DFT results

iron cobalt silicide (Fe$_{6}$CoSi$_{7}$) (P4/mmm, No. 123) by PET-OMat-S (machine-learned potential) (remark: without LO-TO splitting) → top zone-centre optical mode 497 1/cm
Ti (P6/mmm, No. 191) by DFT-PBEsol → incompressibility 122 GPa; vs experimental value: bulk modulus = 138 GPa (ω)
manganese aluminum germanide (Mn$_{6}$AlGe) (P$\bar{6}$m2, No. 187) by r2SCAN+rVV10 (remark: not the ground state) → average volume per atom 14 A^3/atom
CsCl-type LiCl by DFT-PBEsol → average volume per atom 17 A^3/atom; vs experimental value: LiCl (Fm-3m): volume = 17.00 Å³/atom (diffraction)
GaCoF6 (R-3) by BEEF-vdW → total magnetic moment per atom 0.5 μB per atom
Ga$_{4}$Al$_{3}$InAs$_{6}$Sb$_{2}$ (Cm, No. 8), uniaxial [100] strain of -1.2% by DFT-r2SCAN → electron effective mass m* 0.08 m0
In$_{3}$GaAs$_{2}$Sb$_{2}$ (Amm2, No. 38), +2% biaxial strain parallel to (010) by N12 → average volume per atom 31 A^3/atom
MgHgS2 (P3m1) by DFT (LDA) → formation enthalpy -0.9 eV atom⁻¹
intermetallic Mn$_{5}$PdCo$_{6}$ (Cmmm, No. 65) by MACE-MPA-0 (machine-learned potential) (remark: without LO-TO splitting) → top zone-centre optical mode 254 1/cm
Pt7Pd (Fm-3m) by WC → electronic density of states near the Fermi level (within about 0.2 eV) 1.879 states/eV per atom
elpasolite Cs$_{2}$AgBiBr$_{6}$, -1.2% biaxial strain parallel to (001) by DFT (LDA) → average volume per atom 33 A^3/atom
CdPbSeTe (P4/nmm, No. 129), under 3 GPa pressure by MS-B86bl → refractive index at 193 nm 1.269, k at 193 nm 1.787